* HgZnS$_{2}$ (P3m1): Stillinger-Weber (force field) elastic tensor component C$_{44}$ 22.94 GPa
* Zn$_{2}$HfSnO$_{6}$ (R3), ε = -1.5% along [0001], all other strain components zero: SevenNet-l3i5 (machine-learned potential) strain energy 1.878 meV atom⁻¹, σ$_{uniaxial}$ (tensile > 0) -3.413 GPa
* zinc-blende CdTe (F-43m): PBE (remark: without LO-TO splitting) highest Γ-point phonon frequency 134 cm-1; vs experiment: highest zone-centre phonon 141 cm⁻¹ (Raman scattering)
* AuCuSn$_{2}$ (P$\bar{3}$m1), ε = -3.6% along [0001], all other strain components zero: PBEsol avg. NN distance r$_{NN}$ 2.611 Å, minimum first-shell distance around Sn 2.701 Å, distance from Sn to its farthest first-shell neighbor 2.802 Å